Benchmark for GdCu (Pm-3m)

Lattice constant a
- experiment: 3.518 Å (polycrystal, 295 K, powder X-ray diffraction)
- experiment: 3.501 Å (CsCl type, 298 K)
- calculated, DFT (PBE): 3.512 Å
- calculated, DFT (PBEsol): 3.445 Å

Volume
- experiment: 21.47 Å³/atom (diffraction)
- calculated, DFT (PBE): 21.67 Å³/atom
- calculated, DFT (PBEsol): 20.45 Å³/atom
- calculated, PET-OMat-S (machine-learned potential): 21.54 Å³/atom
- calculated, r2SCAN meta-GGA: 21.25 Å³/atom